Computed values

| Compound | Space group | System | Theory | Remark | Result | measured |
|---|---|---|---|---|---|---|
| Pb3HgRu4O14 (lead mercury ruthenium oxide) | Pmna | - | r2SCAN meta-GGA | - | volume 12 A^3/atom | - |
| Li10Lu10O19 (lithium lutetium oxide) | P21/m | neutral vacancy on the Lu sublattice (V(Lu)), Lu-rich | r2SCAN meta-GGA | - | E_form 3.0 eV | - |
| cesium tantalate | Pbcm | - | r2SCAN meta-GGA | - | calculated density 5.75 g/cm³; energy relative to competing phases 165 meV/atom; cohesive energy of the solid 6.12 eV/atom | - |
| ZrMg3Ca6Li2S12 | Cm | - | DD-RSH-CAM with spin-orbit coupling | - | theoretical E_g 3.5 eV | - |
| ecandrewsite (zinc metatitanate) | - | ion: Mn2+ | r2SCAN+U, scaled to measurement | - | r²SCAN+U emission energy E_em of Mn²⁺ 1.74 eV | - |
| ordered SnTe0.5Se0.5 | Pmc21 | - | HSE06 hybrid DFT | - | theoretical E_g 0.8 eV | - |
| SnBeLiPN4 | I-4 | - | HSE06 hybrid DFT | - | theoretical E_g 4.1 eV | - |
| barium monosilicide | P212121 | - | r2SCAN meta-GGA | - | magnetic moment per atom 0.0 Bohr magnetons per atom | - |
| RhVO4 | Cmcm | (112) surface | r2SCAN+U | - | surface energy 1.3 J/m² | - |
| HfCoSi | Pnma | (210) surface | r2SCAN meta-GGA | - | surface energy 2.3 J/m² | - |
| AuCu24Dy4Na3O32 | Im-3 | - | r2SCAN+U | - | bulk modulus B_0 166 GPa | - |
| ordered AlAs0.25P0.75 | P63mc | Si incorporated on the P sublattice (Si(P)) | the study of a defect (r2SCAN, against HSE06's band edges) | - | ΔH_f of the defect at E_F = E_VBM + E_g/2 in its most favorable growth limit 0.95 eV | - |
| Y3C2 (yttrium carbide) | P-3m1 | - | r2SCAN+rVV10 | the magnetic order is undecided | magnetic moment per atom 0.0 Bohr magnetons per atom | - |
| BaIn2O4 (barium indium oxide) | Fd-3m | - | r2SCAN meta-GGA | - | shear modulus μ 25 GPa; Young's modulus (Y) 69 GPa | - |
| NiPdSb2 | P-3m1 | (02-21) surface, no spin | r2SCAN+rVV10 | - | surface energy 1.1 J/m² | - |
| AgThPO | P4/nmm | - | r2SCAN meta-GGA | - | shear modulus μ 66 GPa; Young's modulus (Y) 168 GPa | - |
| Zr4TlC2 | P63/mmc | (10-13) surface | r2SCAN meta-GGA | - | work function φ 3.2 eV | - |
| hafnium silicon selenide | P4/nmm | - | r2SCAN meta-GGA | - | magnetic moment per atom 0.0 Bohr magnetons per atom | - |
| Mg7Nb18O36 (magnesium niobium oxide) | Pm | - | r2SCAN meta-GGA | - | calculated density 5.68 g/cm³; energy relative to competing phases 60 meV/atom; cohesive energy of the solid 6.47 eV/atom; total DOS at the Fermi energy 0.17 per eV per atom | - |
| TlAgCd2Se4 (thallium silver cadmium selenide) | I-4 | (110) facet | r2SCAN meta-GGA | - | surface energy 0.4 J/m² | - |
| InO4N(100) surface | P21/c | - | band alignment in G0W0 (on r2SCAN's bands) | - | IP (G0W0) 9.82 eV; G0W0 electron affinity of the most stable surface 4.98 eV | - |
| Ta8C7 | Fm-3m | - | r2SCAN meta-GGA | - | volume 12 A^3/atom | - |
| HfGe (hafnium germanide) | Pnma | - | r2SCAN meta-GGA | - | shear modulus μ 70 GPa; Young's modulus (Y) 179 GPa | - |
| Ni8Sb11Te5 | R3 | - | r2SCAN meta-GGA | - | calculated density 8.09 g/cm³; energy relative to competing phases 36 meV/atom; cohesive energy of the solid 3.37 eV/atom; total DOS at the Fermi energy 0.41 per eV per atom | - |
| Na2B5C2N3 | C2/c | - | r2SCAN meta-GGA | - | calculated density 2.11 g/cm³; energy relative to competing phases -4 meV/atom; cohesive energy of the solid 6.02 eV/atom | - |
| Zn2La2O2Te2Se(001) surface | I-4m2 | another cut | r2SCAN meta-GGA | may be polar | surface energy 1.5 J/m² | - |
| Pd-Cu-Al compound Pd2CuAl | Fm-3m | - | r2SCAN meta-GGA | - | volume 14 A^3/atom | - |
| Bi5SbO20N4 | P2 | - | HSE06 hybrid DFT | - | theoretical smallest direct band-gap energy E_g,dir 3.42 eV; theoretical electronic band gap E_g with SOC included 2.78 eV | - |
| W7LaCa7SbO32 | P-4 | neutral vacancy on the O sublattice (V(O)), O-rich | r2SCAN meta-GGA | - | E_form 2.6 eV | - |
| Ti9CsSb6Te6 | P-31m | - | r2SCAN+rVV10 | - | theoretical E_g 0.0 eV | - |
| vaterite-type YBO3 | C2/c | - | r2SCAN meta-GGA | - | volume 11 A^3/atom | YBO3 (Cmcm): volume = 10.89 Å³/atom (diffraction) |
| Cs2SiSe3 | C2/m | - | r2SCAN+rVV10 | - | magnetic moment per atom 0.0 Bohr magnetons per atom | - |